Crystal  Space group  System  Method  Remark  Result  expt.
Cd2Sb2O7  Fd-3m  -  TPSS  -  average electron effective mass 0.20 mₑ  -
Ag  Im-3m  -  PBE+D3(BJ)  -  D(E) averaged from about 0.2 eV below to about 0.2 eV above E<sub>F</sub> 0.271 states/eV per atom; mean carrier speed at the Fermi energy 13.97 10⁵ m/s  -
monoclinic AlN<sub>5</sub>Sc<sub>4</sub>  C2/m  -  DFT (PBEsol)  without LO-TO splitting  highest phonon wavenumber at q = 0 (without LO–TO splitting) 652 cm^-1  -
rhombohedral S<sub>8</sub>Sn<sub>3</sub>Ti  R-3m  uniaxially strained by +2% along [1-100]  DFT-LDA  -  computed energy band gap 0.41 eV  -
AlB2-type scandium diboride  P6/mmm  -  MACE-MPA-0 (machine-learned potential)  without LO-TO splitting  highest phonon wavenumber at q = 0 (without LO–TO splitting) 729 cm^-1  -
tetragonal CaHfO<sub>6</sub>PbTi  P-42c  -  MACE-MPA-0 (machine-learned potential)  -  formation enthalpy -2.97 eV atom⁻¹  -
Li2TaNbO6  R-3  -  DFT (PBE)  -  softest optical mode frequency at q = 0 (negative if unstable) -113.8 cm^-1; ε<sub>∞</sub> (isotropic average) 5.875; direction-averaged n(0) 2.424; double refraction (n<sub>e</sub> − n<sub>o</sub>) 0.113  -
rhombohedral AlInN<sub>2</sub>  R3m  uniaxially strained by -0.8% along [0001]  PBE+D3  -  average electron effective mass 0.12 mₑ  -
rhombohedral Mo<sub>6</sub>NiTe<sub>8</sub>  R-3  in the Mo<sub>6</sub>NiSe<sub>8</sub> lattice  DFT (PBEsol)  -  D(E) averaged from about 0.4 eV below to about 0.4 eV above E<sub>F</sub> 0.547 states/eV per atom  -
tetragonal MgNb<sub>2</sub>O<sub>6</sub> (magnesium niobate)  P-42<sub>1</sub>m  -  DFT (PBEsol)  -  orientationally averaged effective hole mass (harmonic average) 2.197 mₑ; total-energy difference E − E(ordered P42/mnm) 5.377 meV atom⁻¹  -
monoclinic GeIr<sub>2</sub>Pd<sub>2</sub>Si<sub>3</sub>  Pm  -  PET-OMat-S (machine-learned potential)  without LO-TO splitting  highest phonon wavenumber at q = 0 (without LO–TO splitting) 384 cm^-1  -
ceria (cerium dioxide)  -  (001)-plane biaxial strain: -0.5%  PET-OMat-S+D3(BJ) (machine-learned potential)  -  atomic volume 13.3 Å³/atom  unstrained CeO2 (Fm-3m): volume 13.20 Å³/atom (diffraction)
trigonal Al<sub>2</sub>C<sub>3</sub>N<sub>3</sub>Nb<sub>8</sub>  P-3m1  uniaxially strained by +1.5% along [0001]  MACE-MPA-0 (machine-learned potential)  -  atomic volume 12.9 Å³/atom  -
trigonal Al<sub>2</sub>InN<sub>4</sub>Sc  P3m1  (11-20)-plane biaxial strain: -2.25%  DFT (PBE)  -  computed lowest direct bandgap 1.651 eV  -
fcc copper  -  -  DFT (PBEsol)  -  atomic volume 11.3 Å³/atom  volume 11.79 Å³/atom (293 K, diffraction)
wurtzite indium(III) arsenide  P6<sub>3</sub>mc  -  PET-OMat-S+D3(BJ) (machine-learned potential)  without LO-TO splitting  highest phonon wavenumber at q = 0 (without LO–TO splitting) 209 cm^-1  InAs (P63mc): highest zone-centre phonon 217.2 cm⁻¹ (nanostructure, 78 K, Raman scattering)